TiHf3O8 [P2/m, no. 10], at 1.5 gigapascals; DFT (r2SCAN); calculated band gap 2.8 eV
CsLuCl4 [R-3m]; DFT-PBEsol; calculated band gap 4.8 eV
HfSi2N4 [Cc, no. 9]; DFT-PBE; calculated band gap 2.0 eV
CuAu-type InGaP2, biaxially strained by +2.4% in the (001) plane; DFT-PBEsol; calculated band gap 0.8 eV [experiment: InGaP2 (phase not stated): band gap = 1.83 eV (p-type)]
CdZnSe2 [P3m1]; GW (G0W0@PBE); calculated band gap 1.6 eV [experiment: CdZnSe2 (alloy, F-43m): band gap = 2.1 eV (experimental value quoted from Adachi's 2009 compilation)]
Ge4SSe3 [Pm], at 4 GPa; rev-vdW-DF2; calculated band gap 0.3 eV [experiment: GeS0.25Se0.75 (alloy, Pnma): band gap = 1.27 eV (nanostructure, diffuse reflectance)]
Hg5Zn3S7Se [P3m1]; DFT (r2SCAN); calculated band gap 0.0 eV
Cd2SeTe [P-4m2, no. 115], (001)-plane biaxial strain: +3%, cell clamped out of plane; DFT-PBEsol; calculated band gap 0.3 eV